Simulation summary

Q: What does DFT (r2SCAN) give for ordered HgSe0.5Te0.5 (#156) (+1.5% axial strain in the [1-100] direction)?
A: The length of lattice vector a is 4.552 angstrom, the length of lattice vector c is 14.72 angstrom, the density is 7.728 g cm⁻³, the mean nearest-neighbour (NN) spacing is 2.738 angstrom, the minimum first-shell coordination distance d_min of Se is 2.677 angstrom and the longest center-to-vertex distance in the Se coordination polyhedron is 2.746 angstrom.

Experiment gives MoO3 (P21/m) a = 3.954, b = 3.687, c = 7.095 Å (on the paper's own axes). Experiment gives unstrained MoO3 (orthorhombic, Pnma) a density of 4.71 g/cm³.
Task: estimate the r2SCAN+rVV10 result for molybdenum trioxide-II (#11) (+0.75% axial strain in the [001] direction).
Answer: length of lattice vector a 3.903 angstrom, unit-cell parameter b 3.674 angstrom, length of lattice vector c 7.129 angstrom, density 4.811 g cm⁻³, mean nearest-neighbour (NN) spacing 1.755 angstrom and minimum first-shell coordination distance d_min of O 1.669 angstrom